Calculated properties

DFT (PBEsol) gives Br2ClIn4N3 [Cm, no. 8] a formation energy from the elements of -0.12 eV per atom.
PBE+D3(BJ) gives AlAs4Ga6InP4 [P1, no. 1] a formation energy from the elements of -0.34 eV per atom.
DFT (PBEsol) predicts that In2BP2As [I-4m2] has a formation energy from the elements of 0.08 eV per atom.
DFT (PBEsol) gives MnP-type IrSi a formation energy from the elements of -0.73 eV per atom. Experimentally, it has a formation enthalpy of -0.6612 eV/atom (powder, high-temperature mixing calorimetry).